Computed values

We ran PET-OMat-S (machine-learned potential) on Pd4Ge [P-1] and found that its volume is 15.3 Å³/atom.
We ran r²SCAN on Ca2BiI [P4/mmm] (remark: without LO-TO splitting) and found that its top optical phonon is 178 cm-1.
When ThCr2Ge2 [I4/mmm] is calculated with r²SCAN, the density of states within about 0.2 eV of the Fermi level is 0.378 states/eV per atom and the largest spin moment on one atom is 3.298 μB.
When Ge3Bi2Te6 [R-3m] (+3.6% shear strain between [1-100] and [0001]) is calculated with r2SCAN+rVV10, the energy relative to the unstrained cell is 2.074 meV/atom and the shear stress is 0.411 GPa.
When Nb5Pb [Cmmm] is calculated with r²SCAN, the bulk modulus is 164 GPa.
When NiAl3 [Pmmm] (-0.8% biaxial strain in the (010) plane) is calculated with EAM (force field), the volume is 13.8 Å³/atom.
We ran PBEsol+D3 on AgC4N3 [Ima2] (at 6 GPa) and found that its theoretical smallest direct gap is 2.830 eV.
When BaMgSbH [P4/nmm] is calculated with GGA-PBEsol, the elastic Debye temperature is 253.6 K.
When NiWAs2 [P63/mmc] (on the lattice of NiWP2) is calculated with r²SCAN, the mean distance to the nearest neighbour is 2.332 Å and the mean distance from the As site to its 6 nearest neighbours is 2.381 Å.
When L12 CoPt3 is calculated with GGA-PBEsol, the net moment is 0.74 μB/atom. In the lab, it shows a saturation moment per atom of 0.61 μB.
We ran vdW-DF2 on BaAl2PbO6 [R-3] and found that its volume is 16.4 Å³/atom.
We ran GGA-PBEsol on LiAlPb2O6 [P-31m] and found that its theoretical band gap is 0.00 eV.
We ran r²SCAN on Zn2HfPbO6 [R3] and found that its hole mass (harmonic mean over directions) is 1.765 m_e.
We ran r²SCAN on WAlO4 [Cmmm] and found that its density of states within about 0.4 eV of the Fermi level is 0.166 states/eV per atom.
We ran r²SCAN on VIrCoSn [F-43m] and found that its density of states within about 0.2 eV of the Fermi level is 0.523 states/eV per atom, its mean Fermi velocity is 2.184 10⁵ m/s, its spin polarisation near the Fermi level is 99.97 % and its largest spin moment on one atom is 1.560 μB.
We ran HSE on CsKReBr6 [F-43m] (remark: not the ground state) and found that its hole mass (harmonic mean over directions) is 1.909 m_e and its largest spin moment on one atom is 2.025 μB.
We ran MS-PBEl on MgCdZn4Se6 [P3m1] (-2.25% uniaxial strain along [1-100], other dimensions held) and found that its mean electron mass is 0.13 m_e.
We ran GGA-PBEsol on Sc2PdGa2 [Amm2] and found that its density of states within about 0.2 eV of the Fermi level is 0.679 states/eV per atom.
We ran PBEsol+D3(BJ) on Cu2ZnSnS4 [Pmn21] (at 4 GPa) and found that its theoretical band gap is 0.26 eV.
When FeCo4Mn [P6/mmm] is calculated with PBEsol+DMFT, the largest lasting moment of a d shell in the paramagnet is 1.987 μB, the largest instantaneous moment of a d shell is 2.796 μB and the mass enhancement of the quasiparticles is 2.379.
We ran vdW-DF2 on Hf2V3Rh [R-3m] (remark: doubtful: it includes the strain energy of another functional's geometry) and found that its energy of formation is -0.28 eV/atom.
When ZnSnSi2O6 [R-3] is calculated with rev-vdW-DF2, the hole mass (harmonic mean over directions) is 0.754 m_e.
We ran rev-vdW-DF2 on MoSe2 [P-6m2] (at 1.5 GPa) and found that its mean electron mass is 0.61 m_e. In experiments on MoSe2 (1H monolayer, P63/mmc), the electron mass is 0.8 m_e (monolayer, temperature dependence of Shubnikov-de Haas oscillation amplitude).
When RhCu7 [P-6m2] is calculated with LDA, the density of states within about 0.2 eV of the Fermi level is 0.406 states/eV per atom.
When YFe2Al2 [I4/mmm] is calculated with r²SCAN, the net moment is 0.77 μB/atom.
When Ca3Sc2O6 [I4/mmm] is calculated with LDA, the volume is 13.1 Å³/atom.
We ran HSE on Pb5CdSeTe5 [P3m1] (-2.4% biaxial strain in the (0001) plane) and found that its volume is 31.7 Å³/atom.
When Si4Se5O [C2/m] is calculated with GGA-PBEsol, the density is 4.586 g/cm³, the mean distance to the nearest neighbour is 2.368 Å, the lattice constant a is 16.96 Å, the lattice constant b is 3.386 Å, the lattice constant c is 6.762 Å and the β of the conventional cell is 102.6 °.
When GeSb [R3m] is calculated with mBEEF, the theoretical band gap is 0.00 eV.
When AsSeF [P21] is calculated with r2SCAN+D3(BJ), the mean electron mass is 0.57 m_e.
When CsNa2P [Fm-3m] is calculated with evGW0@r2SCAN, the theoretical band gap is 2.10 eV.
When Mn2AlAu [P4/mmm] is calculated with GGA-PBEsol, the density of states within about 0.2 eV of the Fermi level is 0.718 states/eV per atom, the mean Fermi velocity is 2.784 10⁵ m/s, the spin polarisation near the Fermi level is -48.20 %, the largest spin moment on one atom is 2.881 μB and the orbital moment of the most magnetic element is 0.026 μB.